Calculated properties

According to PET-OMAD-S (machine-learned potential), MgSnSSe (Pmm2) has a volume of 22.6 A^3/atom. According to PET-OMat-S (machine-learned potential), KCrO2 (C2/m) (-1% biaxial strain in the (100) plane) has a volume of 12.5 A^3/atom. Experiment gives unstrained KCrO2 (R-3m) a volume of 11.97 Å³/atom (diffraction). According to r2SCAN, Al2PAs (R3m) (+4.5% biaxial strain in the (0001) plane) has a volume of 23.2 A^3/atom. According to r²SCAN+rVV10, AgSb2AlTe5 (P3m1) has a volume of 28.8 A^3/atom. According to vdW-DF-cx, ZnSnO2 (P4mm) has a volume of 16.1 A^3/atom. According to PET-OMat-S (machine-learned potential), beta-MoGe2 (I4/mmm) (-0.5% biaxial strain in the (001) plane) has a volume of 15.3 A^3/atom. In the lab, unstrained MoGe2 (Pnma) shows a volume of 15.65 Å³/atom (diffraction). At the PET-MAD-S 1.6 (machine-learned potential) level, anatase-type ZrO2 shows a volume of 14.4 A^3/atom. In experiments on ZrO2 (P21/c), the volume is 11.70 Å³/atom (diffraction). According to PBEsol, Pt3Cd3Sn2 (Pm) (-2% biaxial strain in the (001) plane) has a volume of 19.1 A^3/atom. At the PBEsol level, alpha-B2O3 (P3121) shows a volume of 9.1 A^3/atom. In the lab, it shows a volume of 9.05 Å³/atom (diffraction). According to PBE, Pb2ZnS2Te (I4mm) has a volume of 29.1 A^3/atom. According to MACE-MPA-0 (machine-learned potential), LaScO3 (P3m1) (at 16 GPa) has a volume of 12.7 A^3/atom. Experimentally, LaScO3 (Pnma) at ambient pressure has a volume of 13.31 Å³/atom (diffraction). According to r²SCAN+rVV10, Lu (P63/mmc) has a volume of 28.7 A^3/atom. When it is measured, the volume is 29.50 Å³/atom (diffraction).